How well do first-principles methods describe NaBaGaSe3 (Pnma)?

Volume: calculated: r2SCAN+rVV10 27.91 Å³/atom | measured: 28.08 Å³/atom (296 K, diffraction)